First-principles data

Task: estimate the MACE-MPA-0+D3(BJ) (machine-learned potential) result for AsGa2N3 (Imm2) (remark: doubtful: it relaxed to a cell whose proportions differ from the given one's by over 8%; without LO-TO splitting).
Answer: top zone-centre optical mode 583 cm^-1

Q: What does HSE give for WMo2Si6 (C222) (remark: doubtful: the step to a band edge, which was taken from another method's bands, may not hold here)?
A: The theoretical smallest direct gap is 1.069 eV.

Q: What does GGA-PBE give for cubic perovskite KMgF3 (Pm-3m) (+2.4% biaxial strain in the (001) plane) (remark: without LO-TO splitting)?
A: The top zone-centre optical mode is 471 cm^-1.
Measurements on unstrained KMgF3 (Pm-3m) find a highest zone-centre phonon of 456.7 cm⁻¹ (single crystal, infrared reflectivity at room temperature).

Task: estimate the GGA-PBEsol result for Ir4CoAl3 (P3m1).
Answer: net spin moment 0.12 μB per atom

Q: What does PET-OMat-S (machine-learned potential) give for GeBiSbTe4 (I-4m2)?
A: The cell volume per atom is 33.2 Å³ per atom.

Q: What does MACE-MPA-0 (machine-learned potential) give for RuCoCuAl (F-43m) (remark: without LO-TO splitting)?
A: The top zone-centre optical mode is 296 cm^-1.

Q: What does GGA-PBE give for Rb3NbO8 (I-42m)?
A: The conduction-band effective mass is 2.22 m_0.

Task: estimate the PET-OMat-S (machine-learned potential) result for Ta5C6 (P6_3/mcm).
Answer: second-order elastic constant C44 127.3 GPa

Q: What does GGA-PBE give for silver(I) orthoborate (R-3c) (+0.75% biaxial strain in the (0001) plane) (remark: doubtful)?
A: The harmonic mean of the directional hole effective masses is 3.017 m_0.

Q: What does GGA-PBE give for NiCu2Zn (P4/mmm) (-3% uniaxial strain along [001])?
A: The density of states within about 0.2 eV of the Fermi energy is 0.292 states/eV per atom, the Fermi-surface average of v_F is 6.360 10⁵ m/s, the strain energy per atom is 3.621 meV/atom and the σ_uniaxial (tensile > 0) is -3.031 GPa.

Task: estimate the HSE result for ScYAl2N4 (Pm) (on the lattice of ScInAl2N4).
Answer: theoretical smallest direct gap 3.993 eV

Task: estimate the r²SCAN result for Sn2ZrTiO6 (Pmm2).
Answer: longest center-to-vertex distance in the O coordination polyhedron 2.123 Å